PbCd3Se2S2 (space group P1), P1 order with 68% unlike pairs by SevenNet-l3i5 (machine-learned potential) => bulk modulus 25 GPa
In8AlGaAs10 (space group Cm) by PET-OMAD-S (machine-learned potential) => formation energy from the elements -0.22 eV/atom
TiTaCu5Pt (space group Pmm2) by PBEsol (remark: without LO-TO splitting) => highest optical phonon frequency at Γ 272 1/cm
Pt3TiTeSe7 (space group Cm), +1.6% biaxial strain in the (001) plane, other dimensions held by r²SCAN+D3(BJ) => mean nearest-neighbour distance 2.502 Å, minimum distance from Te to its nearest neighbors 2.647 Å, longest center-to-vertex distance in the Te coordination polyhedron 2.891 Å
Mn2N (space group P-31m) by OFR2 => DOS near EF (about ±0.2 eV) 0.620 states/eV per atom, spin polarization around the Fermi energy 11.89 %, largest atomic spin magnetic moment 2.256 μB; vs experimental value: Mn2N (orthorhombic, Pbcn): ordered moment = 1.6 μB (for Mn, 120 K)
SnMo3S6Te2 (space group P3m1) by LDA (VWN) => calculated Eg 0.00 eV
Pt5GeP (space group P4/mmm) by r2SCAN => DOS near EF (about ±0.2 eV) 0.414 states/eV per atom
Cd5S4Se (space group I4/m) by r2SCAN => median energy of optical transitions 4.864 eV
In7P6Sb (space group Cm) by PET-OMAD-S (machine-learned potential) => elastic Debye temperature θD 266.3 K
ScHfNi4Al2 (space group P-6m2) by HSEsol => calculated Eg 0.00 eV
Si2CO6 (space group C2), +1.5% biaxial strain in the (001) plane by PBEsol => lattice parameter a 7.683 Å, b 4.915 Å, cell parameter along the c axis 5.049 Å, crystallographic density Dx 2.860 g/cm³, mean nearest-neighbour distance 1.490 Å, minimum distance from C to its nearest neighbors 1.390 Å
Ca3WO6 (space group P21/c), at 4.5 GPa by PBEsol => volume per atom 12.3 Å³/atom; vs experimental value: Ca3WO6 (P21/c) at ambient pressure: volume = 12.91 Å³/atom (diffraction)
ScAuAg (space group I4mm) by PBEsol => lowest ω_opt(Γ) (< 0 if imaginary) 115.0 1/cm
NiAgCu5 (space group R3m), +2% biaxial strain in the (0001) plane by rVV10 => calculated Eg 0.00 eV
ZrHf2SiC4 (space group R3m) by optPBE-vdW => DOS near EF (about ±0.2 eV) 0.157 states/eV per atom
Ag3Sn2Sb (space group P4/mmm), on the lattice of Cu3Sn2Sb by rSCAN (remark: doubtful) => DOS near EF (about ±0.2 eV) 0.340 states/eV per atom